Crystal	Symmetry	System	Theory	Net magnetic moment [μB per atom]	lab value
FeCoPdNi	Pmmm	-	TPSS	1.39	Fe0.25Co0.25Ni0.25Pd0.25 (alloy, Fm-3m): saturation moment per atom = 1.478 μB (magnetization isotherm at 50 K)
Ba2FeNbO6	Amm2	spins ferromagnetic	PBEsol	0.42	-
YFe3Ni4O12	Im-3	-	r2SCAN	0.25	-
PdNi	R3̄m	(0001) plane strained biaxially by -0.75%	PBEsol	0.49	-
MnFe2PtNi8	Pmm2	-	PBEsol	1.19	-
SrMnV₃O₁₀	P1̄	-	r2SCAN	0.27	-
LaMn₂Li₃	P6/mmm	under uniaxial strain of -1.2% in the [11̄00] direction	PBEsol	0.00	-
SrYCoO₄	Cmmm	67% unlike-species pairs, Amm2 ordering	PBEsol	0.03	-
La2TiBiO6	R3	-	HSE06	0.10	-
SmY₂O₄Cl	P4/mmm	-	PBEsol	0.62	-
La2MnSnO6	C2/m	-	AM05	0.50	-
Ti₂NbVO₈	Cm	(001) plane strained biaxially by -1%	PBEsol	0.16	-